DFT-HSE06 predicts that Ga4TeSe2S (P3m1) (+1.5% biaxial strain in the (0001) plane) has a calculated VBM–CBM gap of 1.08 eV.
DFT-PBE predicts that VZrSi2 (Pmmm, #47) has a density ρ of 5.288 g/cc, a mean NN distance of 2.654 Å, a lattice parameter a of 3.636 Å, a b lattice parameter of 3.868 Å, a c lattice constant of 4.429 Å and an avg. NN distance at the Zr site (12 neighbors) of 2.820 Å.
DFT-PBEsol gives ZrHfO4 (I4_1/a, #88) (-2.4% uniaxial strain along [001]) a volume of 10.7 Å³ per atom.
GFN1-xTB (tight binding) predicts that zincblende SnGe (remark: without LO-TO splitting) has a top zone-centre optical mode of 229 cm-1.
DFT-PBE gives GeSi3 (P2/m, #10) (+0.5% uniaxial strain along [100]) a lowest optical phonon frequency at Γ (imaginary shown as negative) of 76.63 cm-1.
DFT-PBE gives Cd6S3SeTe2 (P3m1, #156) (+3% biaxial strain in the (0001) plane) a calculated VBM–CBM gap of 0.15 eV.
DFT-PBEsol gives NiMn3F8 (P2/m, #10) (remark: doubtful) a hole effective mass (harmonic mean over directions) of 3.151 m0.
GFN1-xTB (tight binding) gives Ge2C3 (R3m, #160) a volume of 11.4 Å³ per atom.
rev-vdW-DF2 gives W3MoSe4Te4 (Pmm2) (remark: doubtful: it includes the strain energy of another functional's geometry) an E_form of -0.30 eV/atom.
DFT-PBEsol gives tetragonal rutile SnO2 (+1.5% uniaxial strain along [001]) a lattice parameter a of 4.747 Å, a c lattice constant of 3.265 Å, a density ρ of 6.803 g/cc, a mean NN distance of 2.059 Å, a smallest first-neighbour distance of oxygen of 2.059 Å and a distance from O to its farthest first-shell neighbor of 2.085 Å. Measurements on unstrained SnO2 (P42/mnm) find a = 4.72, c = 3.18 Å (powder, room-temperature XRD). Measurements on unstrained SnO2 (cassiterite, P42/mnm) find a density of 6.95 g/cm³ (single crystal).
DFT-PBE gives MoReTi2S8 (P3m1, #156) (remark: doubtful) a spin polarisation near the Fermi level of 14.09 %.
SevenNet-0 (machine-learned potential) predicts that TaAlO4 (Cmc2_1, #36) has a volume of 12.2 Å³ per atom. Measurements on TaAlO4 (C2/m) find a volume of 11.73 Å³/atom (diffraction).
DFT-r2SCAN gives a 2D slab of SnTe2 a lowest optical phonon frequency at Γ (imaginary shown as negative) of 70.62 cm-1.
DFT-PBE predicts that BaSrHf2O6 (Fm-3m) has a calculated direct gap Eg,dir of 3.698 eV.
PET-OMAD-S (machine-learned potential) predicts that Al4Sb3As (Amm2, #38) (+1.6% biaxial strain in the (001) plane) (remark: without LO-TO splitting) has a top zone-centre optical mode of 341 cm-1.
non-SCC DFTB (tight binding) gives orthorhombic tridymite (SiO2) (C222_1, #20) (+2.4% biaxial strain in the (001) plane) an E(ε) − E(0) of 3.863 meV/atom and an avg. in-plane stress (+ = tension) of 1.864 GPa.
revPBE+D3(BJ) gives a 2D slab of AlN an E_vac − E_VBM of 5.25 eV.
MACE-MPA-0 (machine-learned potential) gives AgLi5O2S (P4/mmm, #123) a C44 of 28.56 GPa.
DFT-PBEsol predicts that NbAlO4 (Pbcn, #60) (-1.2% biaxial strain in the (001) plane) has a low-frequency dielectric constant of 63.4. Experiment gives unstrained NbAlO4 (C2/m) a static permittivity of 12 (ceramic, at microwave frequency).
PBE+D3(BJ) gives As2OTe2 (P4/nmm) (at 2 GPa) a relative volume change of -3.107 %.
DFT-PBEsol gives Ga2PSb (R3m) an E_form of -0.18 eV/atom.
PET-OMat-S (machine-learned potential) gives ZnCdO2 (R3m, #160) (+1.12% shear strain between [11-20] and [0001]) an E(ε) − E(0) of 0.146 meV/atom and a shear stress σs of 0.262 GPa.
GFN1-xTB (tight binding) gives GaB3N3P (Pmm2) a lowest optical phonon frequency at Γ (imaginary shown as negative) of -214.3 cm-1.
SevenNet-l3i5 (machine-learned potential) gives Zn2Mg3O5 (R-3m, #166) an E_form of -2.14 eV/atom.